Task: estimate the PBE result for β-AgI (P63mc) (at 1 GPa).
Answer: volume per atom 35.1 Å³ per atom
In the lab, AgI (P63mc) at ambient pressure shows a volume of 34.03 Å³/atom (diffraction).

Q: What does PBE give for rock-salt HfN (Fm-3m)?
A: The volume per atom is 11.6 Å³ per atom.
Measurements on HfN (Fm-3m) find a volume of 11.53 Å³/atom (diffraction).

Q: What does PBEsol give for ε-Ti2N (P42/mnm) (biaxial ε∥ = +1.2%, (001) plane)?
A: The volume per atom is 12.3 Å³ per atom.
When unstrained Ti2N (P42/mnm) is measured, the volume is 12.37 Å³/atom (diffraction).

Q: What does PET-MAD-S 1.6 (machine-learned potential) give for BP (P63/mmc)?
A: The volume per atom is 10.3 Å³ per atom.
Experiment gives BP (F-43m) a volume of 11.68 Å³/atom (diffraction).

Q: What does PBE+D3 give for LiF (Fm-3m)?
A: The volume per atom is 8.1 Å³ per atom.
Experimentally, it has a volume of 8.17 Å³/atom (diffraction).

Task: estimate the PBEsol+D3(BJ) result for half-Heusler LiAlSi (biaxial ε∥ = +2%, (110) plane).
Answer: volume per atom 17.1 Å³ per atom
When unstrained LiAlSi (F-43m) is measured, the volume is 17.38 Å³/atom (diffraction).

Task: estimate the PBEsol result for Ba2InSbO6 (Fm-3m).
Answer: volume per atom 14.2 Å³ per atom

Task: estimate the PBEsol result for BN (P63/mmc).
Answer: volume per atom 5.3 Å³ per atom
In experiments on BN (F-43m), the volume is 5.91 Å³/atom (diffraction).

Q: What does r2SCAN give for Ta2CuAl5 (P4/mmm)?
A: The volume per atom is 15.5 Å³ per atom.

Q: What does MACE-MPA-0+D3(BJ) (machine-learned potential) give for KCaF3 fluoroperovskite (Pm-3m)?
A: The volume per atom is 17.7 Å³ per atom.

Q: What does PBE give for LaAuGe (P63mc) (biaxial ε∥ = -0.75%, (0001) plane)?
A: The volume per atom is 24.1 Å³ per atom.
Experiment gives unstrained LaAuGe (P63mc) a volume of 23.45 Å³/atom (diffraction).

Q: What does PBE+D3(BJ) give for GeSSe (P3m1) (-1% [0001] uniaxial strain)?
A: The volume per atom is 20.6 Å³ per atom.

Task: estimate the MACE-MPA-0 (machine-learned potential) result for ordered Mg0.5Hg0.5O (P-4m2).
Answer: volume per atom 15.0 Å³ per atom

Q: What does WC give for KF (Fm-3m) (at 9 GPa)?
A: The volume per atom is 15.8 Å³ per atom.
Experiment gives KF (Fm-3m) at ambient pressure a volume of 19.11 Å³/atom (diffraction).

Q: What does PET-OMAD-S (machine-learned potential) give for Rb (Im-3m)?
A: The volume per atom is 84.5 Å³ per atom.
When it is measured, the volume is 88.14 Å³/atom (77 K, diffraction).

Q: What does PBE give for rock-salt BaTe?
A: The volume per atom is 44.2 Å³ per atom.
Experimentally, it has a volume of 42.62 Å³/atom (diffraction).